First-principles data

Q: What does HSE give for Pb4SnSe3Te2 (#160) (remark: without LO-TO splitting)?
A: The ω_max(Γ) is 149 cm⁻¹.

Q: What does r²SCAN give for Si (#12) (at 0.5 GPa) (remark: without LO-TO splitting)?
A: The ω_max(Γ) is 546 cm⁻¹.
Measurements on Si (diamond cubic, Fd-3m) at ambient pressure find a highest zone-centre phonon of 520 cm⁻¹ (single crystal, micro-Raman).

Task: estimate the HSE result for GaSiSb (#164) (remark: without LO-TO splitting).
Answer: ω_max(Γ) 426 cm⁻¹

Q: What does N12 give for NaCl-type InTe ([111] axis strained uniaxially by -1%) (remark: without LO-TO splitting)?
A: The ω_max(Γ) is 74 cm⁻¹.

Q: What does r²SCAN give for Pb7Se6Te (#160) (remark: without LO-TO splitting)?
A: The ω_max(Γ) is 174 cm⁻¹.

Task: estimate the GGA-PBEsol result for Ti2Bi (I4/mmm) (remark: without LO-TO splitting).
Answer: ω_max(Γ) 272 cm⁻¹

Task: estimate the GGA-PBEsol result for Bi2S2Se (Immm) (remark: without LO-TO splitting).
Answer: ω_max(Γ) 213 cm⁻¹

Q: What does r²SCAN give for Ni3Pb (#221) (with the lattice vectors of Pt3Pb) (remark: without LO-TO splitting)?
A: The ω_max(Γ) is 110 cm⁻¹.

Task: estimate the HSE result for Cu5Si (R32) (on the lattice of Cu5Ge) (remark: without LO-TO splitting).
Answer: ω_max(Γ) 238 cm⁻¹

Q: What does HSE give for TaNiSi (#216) ((001) biaxial strain, ε∥ = +2%, ε⊥ = 0) (remark: without LO-TO splitting)?
A: The ω_max(Γ) is 300 cm⁻¹.

Q: What does GGA-PBEsol give for SrZrN2 (#129) (with the lattice vectors of SrTiN2) (remark: without LO-TO splitting)?
A: The ω_max(Γ) is 861 cm⁻¹.

Task: estimate the GGA-PBEsol result for TiV2Ga3 (Cmmm) (-1.2% uniaxial strain along [010]) (remark: without LO-TO splitting).
Answer: ω_max(Γ) 313 cm⁻¹